{"formula": "CrN", "sg": "I4/mmm", "case": "+1% biaxial strain in the (001) plane, other dimensions held", "xc": "LDA", "largest atomic spin magnetic moment [μB]": 2.089, "measured": "unstrained CrN (orthorhombic antiferromagnetic, Pnma): ordered moment 2.36 μB (for Cr, neutron diffraction)"}
{"formula": "FeLi₂O₃", "sg": "Cmc2₁, No. 36", "case": "(100) in-plane biaxial strain of +1%", "xc": "PBEsol", "largest atomic spin magnetic moment [μB]": 2.671, "strain energy E_s [meV/atom]": 0.803, "direction-averaged in-plane stress σ_ip (positive for tension) [GPa]": 1.572}